Computed values

## Ga₃Al₅P₂As₆ (R3m), In substitutional on Al (site 4 of 5), on 1 of 15 sublattice sites
HISS results
theoretical widest gap in the density of states around EF: 2.039 eV
theoretical HOMO-LUMO gap: 2.039 eV

## Mg2Cd4Se5Te (P3m1), Be substituting for Mg (next to 3 Se and 1 Te), 1 in 8
hybrid DFT (HSE06) results
theoretical widest gap in the density of states around EF: 1.139 eV
theoretical HOMO-LUMO gap: 1.139 eV

## AgAlS2 (P3m1), Hg substituting for Ag, 1 in 9
hybrid DFT (HSE06) results
theoretical widest gap in the density of states around EF: 1.363 eV
theoretical HOMO-LUMO gap: 0.000 eV
experimental value: undoped AgAlS2 (chalcopyrite, I-42d): band gap = 3.13 eV

## chalcopyrite AgGaS2 (I-42d)
DD-RSH-CAM results
theoretical widest gap in the density of states around EF: 2.614 eV
theoretical HOMO-LUMO gap: 2.614 eV
experimental value: band gap = 2.73 eV

## ordered Cd₀.₂₅Zn₀.₇₅S (Cm)
DD-PBE0 results
theoretical widest gap in the density of states around EF: 3.068 eV
theoretical HOMO-LUMO gap: 3.068 eV
experimental value: Cd0.25Zn0.75S (alloy, P63mc): band gap = 3.2 eV (film, optical absorption)

## MgMoN2 (P63/mmc)
LDA (VWN) results
theoretical widest gap in the density of states around EF: 0.746 eV
theoretical HOMO-LUMO gap: 0.746 eV

## 2H-BaNiO₃ (P6₃/mmc), Re substitutional on Ni, on 1 of 6 sublattice sites
DFT (r2SCAN) results
theoretical widest gap in the density of states around EF: 0.913 eV
theoretical HOMO-LUMO gap: 0.000 eV

## Cd5HgS3Se3 (Cm), In substituting for Cd (site 1 of 5), 1 in 15
DFT (LDA) results
theoretical widest gap in the density of states around EF: 0.261 eV
theoretical HOMO-LUMO gap: 0.000 eV

## Cu₃PSe₄ (I4̄2m), Sb substitutional on P, on 1 of 5 sublattice sites
hybrid DFT (HSE06) results
theoretical widest gap in the density of states around EF: 0.738 eV
theoretical HOMO-LUMO gap: 0.738 eV
experimental value: undoped Cu3PSe4 (Pmn21): band gap = 1.35 eV (optical band gap)

## 3C-SiC
DD-PBE0 results
theoretical widest gap in the density of states around EF: 2.327 eV
theoretical HOMO-LUMO gap: 2.327 eV
experimental value: band gap = 2.39 eV (3C)

## HfGeSi₂O₈ (Immm), neutral Si-on-Hf antisite, 48-atom host supercell
GW (G₀W₀@r²SCAN) results
theoretical widest gap in the density of states around EF: 4.978 eV
theoretical HOMO-LUMO gap: 4.978 eV

## CdHg₄As₂I₄ (P2₁), neutral Hg-site vacancy (site 4 of 4), 44-atom host supercell
hybrid DFT (HSE06) results
theoretical widest gap in the density of states around EF: 1.357 eV
theoretical HOMO-LUMO gap: 0.253 eV

## BaMgF₄ (Cmc2₁)
DFT (r2SCAN) results
theoretical widest gap in the density of states around EF: 8.002 eV
theoretical HOMO-LUMO gap: 8.002 eV
experimental value: optical gap = 9.5 eV (absorption onset from transmission and excitation spectra)

## Cd₃SeTe₂ (P2), neutral Se-on-Te antisite (site 1 of 3), 24-atom host supercell
DFT-PBEsol results
remark: doubtful: it relaxed to a cell whose proportions differ from the given one's by over 8%
theoretical widest gap in the density of states around EF: 0.405 eV
theoretical HOMO-LUMO gap: 0.405 eV

## LuF₃ (Pm3̄m)
DD-RSH-CAM results
theoretical widest gap in the density of states around EF: 13.90 eV
theoretical HOMO-LUMO gap: 13.90 eV

## KBi₂SbO₆ (R3), P substitutional on Sb, on 1 of 4 sublattice sites
DFT-PBEsol results
theoretical widest gap in the density of states around EF: 2.564 eV
theoretical HOMO-LUMO gap: 2.564 eV

## MgMnVP₂O₈F₂ (P1̄), neutral F-site vacancy, 30-atom host supercell
hybrid DFT (HSE06) results
remark: doubtful
theoretical widest gap in the density of states around EF: 1.435 eV

## Na2SnF6 (P-31m), Cl substituting for F, 1 in 36
hybrid DFT (HSE06) results
theoretical widest gap in the density of states around EF: 5.963 eV
theoretical HOMO-LUMO gap: 5.963 eV

## Ba₂GeO₄ (P2₁/m), neutral Ge-site vacancy, 28-atom host supercell
DD-r²SCANH results
theoretical widest gap in the density of states around EF: 5.626 eV
theoretical HOMO-LUMO gap: 5.626 eV

## HMnCl₃ (P1̄)
TASK results
remark: not the ground state
theoretical widest gap in the density of states around EF: 4.178 eV
theoretical HOMO-LUMO gap: 4.178 eV

## AgCd2GaTe4 (I-42m)
RS-DDH results
theoretical widest gap in the density of states around EF: 1.202 eV
theoretical HOMO-LUMO gap: 1.202 eV

## ordered Cd₀.₂₅Zn₀.₇₅Se (Cm)
mBJ results
theoretical widest gap in the density of states around EF: 2.451 eV
theoretical HOMO-LUMO gap: 2.451 eV
experimental value: Cd0.25Zn0.75Se (alloy, F-43m): band gap = 2.46 eV (film, 15 K, photoluminescence)

## thortveitite-type Sc2Ge2O7 (C2/m), Cr substituting for Ge, 1 in 6
DFT-PBEsol results
remark: doubtful
theoretical widest gap in the density of states around EF: 1.947 eV

## matlockite-type GdOCl, Br substitutional on Cl, on 1 of 8 sublattice sites
hybrid DFT (HSE06) results
theoretical widest gap in the density of states around EF: 6.109 eV
theoretical HOMO-LUMO gap: 6.109 eV
total magnetic moment per cell: 56 Bohr magnetons
highest spin magnetic moment among all atomic sites: 6.936 Bohr magnetons

## alpha-SrCN₂, Ge substitutional on N (site 1 of 2), on 1 of 16 sublattice sites
WC results
theoretical widest gap in the density of states around EF: 2.037 eV
theoretical HOMO-LUMO gap: 0.124 eV

## PdSi₃P₂ (P1)
M06-SX results
theoretical widest gap in the density of states around EF: 0.378 eV
theoretical HOMO-LUMO gap: 0.378 eV

## GdSF (P4/nmm), neutral Gd-site vacancy, 24-atom host supercell
DFT (r2SCAN) results
remark: doubtful
theoretical widest gap in the density of states around EF: 1.913 eV
experimental value: undoped GdSF (P4/nmm): band gap = 2.53 eV (optical absorption edge)

## Ba₂SrCaO₄ (P2/m)
DSH results
theoretical widest gap in the density of states around EF: 5.151 eV
theoretical HOMO-LUMO gap: 5.151 eV

## SrRuIrO₆ (P312), neutral interstitial F, 27-atom host supercell
HSEsol results
remark: doubtful
theoretical widest gap in the density of states around EF: 0.736 eV
theoretical HOMO-LUMO gap: 0.000 eV
total magnetic moment per cell: 4 Bohr magnetons
highest spin magnetic moment among all atomic sites: 1.854 Bohr magnetons

## rock salt MgSe (Fm3̄m)
GW (G₀W₀@HSE06) results
theoretical widest gap in the density of states around EF: 2.965 eV
theoretical HOMO-LUMO gap: 2.965 eV
experimental value: MgSe (zinc blende, F-43m): band gap = 4.05 eV (300 K)

## CaMgF₄ (C2/c)
hybrid DFT (HSE06) results
theoretical widest gap in the density of states around EF: 9.294 eV
theoretical HOMO-LUMO gap: 9.294 eV

## Cs₂MnF₅ (P4/mmm)
DFT (r2SCAN) results
remark: not the ground state; doubtful
theoretical widest gap in the density of states around EF: 1.263 eV